{"compound": "tetragonal In4AgY5", "space_group": "P4/mmm, #123", "method": "DFT (PBEsol)", "average DOS within approximately ±0.2 eV of the Fermi level [states/eV per atom]": 0.703}
{"compound": "orthorhombic Sn2PbSe2Te", "space_group": "Cmc21, #36", "method": "DFT (PBEsol)", "directional harmonic mean hole mass ⟨1/m_h*⟩⁻¹ [m₀]": 0.537}
{"compound": "hexagonal Ga4Rh2Zr3", "space_group": "P-6, #174", "method": "vdW-DF3-opt1", "mean atomic volume [Å^3/atom]": 16.9}
{"compound": "triclinic Sb3As5O14", "space_group": "P-1, #2", "method": "DFT (r2SCAN)", "average electron effective mass [m₀]": 1.15}
{"compound": "orthorhombic NbTi2N3", "space_group": "Immm, #71", "system": "-2% (010) biaxial strain", "method": "DFT (PBEsol)", "computed band gap E_g [eV]": 0.00}
{"compound": "36H-SiC", "system": "strained +2.25% in shear between [0001] and [11-20]", "lab value": "unstrained SiC (α, P63mc): band gap = 3.0 eV (300 K)", "method": "hybrid DFT (HSE06)", "computed band gap E_g [eV]": 2.59}
{"compound": "rhombohedral ZrSrN2", "space_group": "R-3m, #166", "method": "GW (G0W0 from HSE06)", "computed minimum direct energy gap [eV]": 1.659}
{"compound": "orthorhombic ordered Hg0.4Cd0.6Se0.8Te0.2", "space_group": "Imm2, #44", "method": "MACE-MPA-0 (machine-learned potential)", "mean atomic volume [Å^3/atom]": 31.8}
{"compound": "orthorhombic NiMg2CaSe4", "space_group": "Fmmm, #69", "method": "hybrid DFT (HSE06)", "computed band gap E_g [eV]": 2.24}
{"compound": "trigonal Al5InP2As4", "space_group": "P3m1, #156", "system": "pressure: 1.5 GPa", "method": "MS1", "directional harmonic mean hole mass ⟨1/m_h*⟩⁻¹ [m₀]": 0.293}
{"compound": "InGaP2", "space_group": "P3m1", "system": "+1.5% biaxial strain in the (0001) plane, other dimensions held", "method": "GFN1-xTB (tight binding)", "E_strain [meV atom⁻¹]": 5.327, "average in-plane normal stress (+ tensile, − compressive) [GPa]": 2.297}
{"compound": "ZnSiCl6", "space_group": "R-3", "method": "DFT (PBEsol)", "formation energy from the elements [eV/atom]": -1.02}
{"compound": "Mg4Ag3Ge", "space_group": "R-3m", "method": "DFT (PBEsol)", "formation energy from the elements [eV/atom]": -0.21}
{"compound": "Fe7Ge", "space_group": "Fm-3m", "system": "on the lattice of Ni7Ge", "method": "PBEsol+DMFT", "largest long-lived d-shell local moment in the paramagnetic state [μB]": 1.033, "largest instantaneous d-shell magnetic moment [μB]": 2.033, "ratio of the quasiparticle effective mass to the band mass": 2.529}
{"compound": "tetragonal Cu4Mo", "space_group": "I4/m, #87", "method": "vdW-DF2", "mean atomic volume [Å^3/atom]": 14.0}
{"compound": "monoclinic C10H8I2N2Pt", "space_group": "C2/c, #15", "method": "r2SCAN+D3(BJ)", "remark": "doubtful", "average electron effective mass [m₀]": 2.87}
{"compound": "monoclinic PtZrHfS3Se3", "space_group": "Cm, #8", "method": "HSE06+D3(BJ)", "computed band gap E_g [eV]": 1.34}
{"compound": "rhombohedral IrLa2Ba", "space_group": "R-3m, #166", "method": "DFT (PBEsol)", "mean atomic volume [Å^3/atom]": 38.4}
{"compound": "cubic MoSrSe3", "space_group": "Pm-3m, #221", "method": "rMS-RPBEl", "average DOS within approximately ±0.2 eV of the Fermi level [states/eV per atom]": 0.695}
{"compound": "trigonal Ti2ZrSr3O9", "space_group": "P-3m1, #164", "method": "SevenNet-l3i5 (machine-learned potential)", "formation energy from the elements [eV/atom]": -3.16}
{"compound": "tetragonal HfTi3CN3", "space_group": "P4/mmm, #123", "system": "under uniaxial strain of +4.5% in the [110] direction", "method": "DFT (r2SCAN)", "average DOS within approximately ±0.2 eV of the Fermi level [states/eV per atom]": 0.390, "E_strain [meV atom⁻¹]": 28.44, "σ (uniaxial, tension positive) [GPa]": 18.85}
{"compound": "CaAl2S4", "space_group": "I422", "system": "+1.6% uniaxial strain along [100]", "lab value": "unstrained CaAl2S4 (Fddd): band gap = 4.63 eV (single crystal, 300 K, optical energy gap)", "method": "DFT (r2SCAN)", "computed band gap E_g [eV]": 4.06}
{"compound": "trigonal AlGa5P3As3", "space_group": "P3m1, #156", "method": "N12-SX", "computed minimum direct energy gap [eV]": 1.927}
{"compound": "hexagonal GeAs2O7", "space_group": "P63/m, #176", "system": "same cell size and shape as SiAs2O7", "method": "hybrid DFT (HSE06)", "computed minimum direct energy gap [eV]": 5.262}